First-principles data

compound; symmetry; theory; result; measured
NiGaF6; R-3; r2SCAN+U; calculated Eg (direct) 1.81 eV; -
Ag2ICl; I-42d; DFT-HSE06; "calculated Eg (direct) 2.53 eV; calculated E_gap with SO coupling 2.38 eV; calculated lowest direct bandgap including spin-orbit interaction 2.38 eV"; -
PbCdF6; P-31c; DFT-HSE06; "calculated Eg (direct) 4.30 eV; calculated E_gap with SO coupling 4.30 eV; calculated lowest direct bandgap including spin-orbit interaction 4.30 eV"; -
C₇H₄O₃Pb; No. 14; DFT-HSE06; "calculated Eg (direct) 3.68 eV; calculated E_gap with SO coupling 3.55 eV; calculated lowest direct bandgap including spin-orbit interaction 3.63 eV"; -
monoclinic Ga₂S₃; -; DFT-HSE06; "calculated Eg (direct) 2.95 eV; calculated E_gap with SO coupling 2.95 eV"; band gap = 3.2 eV, band gap = 3.05 eV (monoclinic, single crystal, 300 K, thermoreflectance)
Cs₂RbPbBr₅; No. 71; r2SCAN+rVV10; "calculated Eg (direct) 3.11 eV; calculated E_gap with SO coupling 2.38 eV"; -
Ca₂GeB₂O₇; No. 113; DFT-HSE06; "calculated Eg (direct) 6.58 eV; calculated E_gap with SO coupling 6.45 eV"; -
CdBeSe₂; No. 8; DFT-HSE06; "calculated Eg (direct) 2.46 eV; calculated E_gap with SO coupling 2.40 eV"; -